First-principles data

Calculations on Cu₂Sc₂Ba₃O₅Se₂ [I4/mmm] with r2SCAN meta-GGA yield a volume of 17 Å³/atom.
With r2SCAN+D3(BJ), we obtain for Cu₄As [I4/m] (+2.4% uniaxial strain along [110]) a volume of 12 Å³/atom.
In the lab, unstrained TiPdGe (P-62m) shows a volume of 15.52 Å³/atom (293 K, diffraction). Calculations on TiPdGe [F-43m] (+0.75% biaxial strain in the (110) plane) with DFT (PBEsol) yield a volume of 17 Å³/atom.
With mBEEF, we obtain for Mg₄SSe₂Te [P4̄m2] a volume of 27 Å³/atom.
With HSE06 hybrid DFT, we obtain for IrAg7 [Fm-3m] (-1.5% biaxial strain in the (001) plane) a volume of 17 Å³/atom.
With DFT (PBEsol), we obtain for CdMgO₂ [Pmmn] a volume of 11 Å³/atom.
Calculations on NaZrRhSn [F-43m] with HSE06 hybrid DFT yield a volume of 18 Å³/atom.
With DFT (PBEsol), we obtain for Al₃PtCa [I4mm] a volume of 19 Å³/atom.
Calculations on AlRhIrTi [I4̄m2] with HSE12 yield a volume of 14 Å³/atom.
Calculations on Al₅P₂AsSb₂ [I4̄m2] with PET-MAD-S 1.6 (machine-learned potential) yield a volume of 24 Å³/atom.
As measured, YNbO4 (C2/c) has a volume of 12.36 Å³/atom (diffraction). Calculations on YNbO4 [Cmmm] with SCAN+rVV10 yield a volume of 13 Å³/atom.
With r2SCAN meta-GGA, we obtain for RhRbS₂ [R3̄m] a volume of 21 Å³/atom.
With SCAN, we obtain for MgSe [P42/mnm] a volume of 27 Å³/atom.
With OFR2, we obtain for SnAlV₃Nb₃ [R3] a volume of 16 Å³/atom.
Calculations on WPt2 [Immm] with rev-vdW-DF2 yield a volume of 15 Å³/atom.
With DFT-LDA, we obtain for Al₄Sn₃InLa₂ [Amm2] a volume of 23 Å³/atom.